DFT results

## B5InP3Sb3 (P3m1)
r²SCAN+rVV10 results
near-Fermi-level density of states (DOS, window half-width ≈ 0.4 eV): 0.137 states/eV per atom

## InBi (indium bismuthide) (P4/nmm), +0.8% equibiaxial strain in (001)
WC results
remark: doubtful
near-Fermi-level density of states (DOS, window half-width ≈ 0.2 eV): 0.292 states/eV per atom

## BaSr3CaTe5 (Cm)
DFT-PBEsol results
static ε_r: 12.2

## AsBrSr2 (R-3m), +3.6% equibiaxial strain in (0001)
mBEEF results
calculated lowest direct band-gap energy E_dir: 2.242 eV

## CaCoIrSi2 (I-4m2)
PET-OMat-S (machine-learned potential) results
remark: without LO-TO splitting
highest phonon wavenumber at q = 0 (without LO–TO splitting): 413 cm⁻¹

## rutile germanium dioxide (P42/mnm), strained +4.5% in shear between [001] and [100]
DFT-PBEsol results
E(ε) − E(0): 8.396 meV atom⁻¹
stress in shear: 6.302 GPa

## Bi3Cd2KMg2 (R-3m)
DFT-PBEsol results
elastic stiffness coefficient c44: 11.86 GPa
ν_VRH: 0.284
polycrystalline P-wave velocity: 2.647 km/s
transverse sound velocity v_t of the polycrystalline aggregate: 1.454 km/s
Debye characteristic temperature from elastic data: 152.3 K

## monoclinic AlNbO4 (C2/m), -2% biaxial strain in the (001) plane
DFT-HSE06 results
calculated lowest direct band-gap energy E_dir: 5.386 eV

## InIr3 (Pm-3m)
sX-LDA results
calculated E_gap: 0.00 eV

## RbS2Y (P63/mmc), +2.25% equibiaxial strain in (10-10)
r²SCAN-L results
E(ε) − E(0): 7.158 meV atom⁻¹
avg. in-plane stress (+ = tension): 1.992 GPa

## AuBiCa2 (Fm-3m), -2.25% equibiaxial strain in (001)
DFT-PBEsol results
V/N: 25.4 Å³ per atom

## NbTa4W (C2/m), -0.8% equibiaxial strain in (010)
PET-OMAD-S (machine-learned potential) results
E(ε) − E(0): 1.222 meV atom⁻¹
avg. in-plane stress (+ = tension): -1.388 GPa

## H4La4S2SeTe (C2/m), +0.8% equibiaxial strain in (001)
DFT-HSE06 results
calculated E_gap: 2.77 eV

## MgPt2Al (P4/mmm)
mBEEF results
calculated E_gap: 0.00 eV

## IrNi3Rh5 (P31m)
AM05 results
V/N: 12.6 Å³ per atom

## ordered In0.5Ga0.5Sb0.75As0.25 (P3m1), +3% equibiaxial strain in (0001)
DFT-r2SCAN results
near-Fermi-level density of states (DOS, window half-width ≈ 0.2 eV): 0.066 states/eV per atom
E(ε) − E(0): 17.03 meV atom⁻¹
avg. in-plane stress (+ = tension): 2.829 GPa

## Ga3P2Sb (I-4m2), +1.6% equibiaxial strain in (001)
DFT-r2SCAN results
remark: without LO-TO splitting
highest phonon wavenumber at q = 0 (without LO–TO splitting): 343 cm⁻¹
measured: Ga3P2Sb (alloy, F-43m): highest zone-centre phonon 335 cm⁻¹ (film, Raman scattering)

## GaPS2Se2 (P1)
DFT-r2SCAN results
calculated lowest direct band-gap energy E_dir: 2.664 eV

## marcasite-type ruthenium dinitride
DFT-r2SCAN results
longest N–X distance (X = first-shell neighbor): 1.331 angstrom

## Ba3GeN (Pm-3m)
DFT (LDA) results
near-Fermi-level density of states (DOS, window half-width ≈ 0.2 eV): 1.360 states/eV per atom

## Ag3Pt (C2/m)
DFT-r2SCAN results
density ρ: 12.95 g/cm^3
average nearest-neighbour interatomic distance: 2.843 angstrom
a-axis length: 9.510 angstrom
b-axis length: 2.856 angstrom
lattice constant c: 4.969 angstrom
β angle of the conventional unit cell: 99.84 degrees

## Cl3K2Tl (Immm), +1.5% equibiaxial strain in (100)
DFT-r2SCAN results
E(ε) − E(0): 1.458 meV atom⁻¹
avg. in-plane stress (+ = tension): 0.480 GPa

## ordered Al0.25In0.25Ga0.5As0.75Sb0.25 (Amm2), +4.5% equibiaxial strain in (001)
PET-MAD-S 1.6 (machine-learned potential) results
E(ε) − E(0): 26.54 meV atom⁻¹
avg. in-plane stress (+ = tension): 3.570 GPa

## Nb2Ru (P-3m1)
MS0 results
V/N: 16.2 Å³ per atom